- PtIrGeSi in No. 6: LAK density of states within about 0.2 eV of the Fermi energy 0.139 states/eV per atom
- ordered Mg₀.₆Zn₀.₄O in No. 166, -1.5% (0001) biaxial strain: LDA hole effective mass (harmonic mean over directions) 1.144 m₀
- Ni₂IrSi₆ in No. 139: PBE mass density 6.255 g/cm³, average distance from each atom to its closest neighbor 2.376 angstrom, unit-cell edge length a 3.919 angstrom, unit cell dimension c 16.53 angstrom, avg. NN distance at the Ir site (8 neighbors) 2.455 angstrom
- 10H-ZnS in P63mc, +1.5% uniaxial strain along [0001]: PBE E_strain 1.594 meV atom⁻¹, σ_uniaxial (tensile > 0) 1.700 GPa
- MoSb2 in Pnnm: MACE-MPA-0 (machine-learned potential) volume 23.7 Å³/atom
- Pb2CGe in R3m: r²SCAN density of states within about 0.2 eV of the Fermi energy 0.379 states/eV per atom, Fermi velocity averaged over the Fermi surface 9.088 10⁵ m/s
- ZnCaO₂ in No. 160: revPBE (remark: doubtful: it includes the strain energy of another functional's geometry) formation energy from the elements -1.90 eV per atom
- HfZr3C2N2 in Cm: PET-MAD-S 1.6 (machine-learned potential) (remark: without LO-TO splitting) highest optical phonon frequency at Γ 606 1/cm
- NbN in P63mc: PBEsol formation energy from the elements -0.92 eV per atom [experimental value: NbN (phase not stated): formation enthalpy -235.9 kJ/mol (298 K)]
- PbBaH₆ in No. 166, at 16 gigapascals: rSCAN calculated E_gap 0.40 eV
- Sb2O3 in P42/mcm: LDA formation energy from the elements -1.10 eV per atom [experimental value: Sb2O3 (phase not stated): formation enthalpy -708.8 kJ/mol (298 K)]
- ilmenite FeTiO₃ in No. 148, +2.4% (0001) biaxial strain: LDA density of states within about 0.2 eV of the Fermi energy 0.362 states/eV per atom, spin polarization ratio near the Fermi energy -100 %, highest spin magnetic moment among all atomic sites 3.682 Bohr magnetons, E_strain 13.35 meV atom⁻¹, mean in-plane stress (negative in compression) 9.002 GPa [experimental value: unstrained FeTiO3 (R-3): ordered moment 4 μB (for Fe, approximate, neutron diffraction)]
- GST-124 (GeSb₂Te₄) in No. 160: LDA calculated minimum direct band gap 0.197 eV
- PdRu in No. 166: PBE calculated E_gap 0.00 eV
- VLiF₃ in No. 148, -4.5% (0001) biaxial strain, out-of-plane dimension fixed: PBEsol (remark: doubtful) E_strain 18.54 meV atom⁻¹
- IrCoNi2Si4 in Pm, +1.5% biaxial strain in the (001) plane: MACE-MPA-0 (machine-learned potential) E_strain 4.635 meV atom⁻¹, mean in-plane stress (negative in compression) 3.820 GPa
- GaAsP₂Te₆ in No. 146: rVV10 elastic modulus C33 28.38 GPa, elastic modulus C44 14.24 GPa, VRH Poisson's ratio 0.308
- ScLiS₂ in No. 166, -2% (0001) biaxial strain: PBE+D3(BJ)-ATM volume 16.6 Å³/atom
- Nb₄TaZrN₆ in No. 12: r²SCAN volume 11.0 Å³/atom
- B₂AlP₂As in No. 156, ε_[0001] = -1.2%, uniaxial: GW (G₀W₀@PBE) calculated minimum direct band gap 2.288 eV
- manganese monotelluride (MnTe) in No. 225: SevenNet-0 (machine-learned potential) volume 23.9 Å³/atom [experimental value: MnTe (P63/mmc): volume 25.25 Å³/atom (diffraction)]
- ordered PbS₀.₃₇₅Se₀.₆₂₅ in No. 6, +0.8% (001) biaxial strain: rev-vdW-DF2 (remark: doubtful) hole effective mass (harmonic mean over directions) 0.138 m₀
- In₆NAs₅ in No. 156: MACE-MPA-0 (machine-learned potential) elastic modulus C44 17.47 GPa, VRH Poisson's ratio 0.352, Vickers hardness (empirical model) 2.875 GPa, vL (polycrystal) 3.902 km/s, transverse elastic wave velocity in the polycrystal 1.865 km/s, θD from elastic constants 207.5 K
- LiNaTe in No. 62: LDA hole effective mass (harmonic mean over directions) 0.442 m₀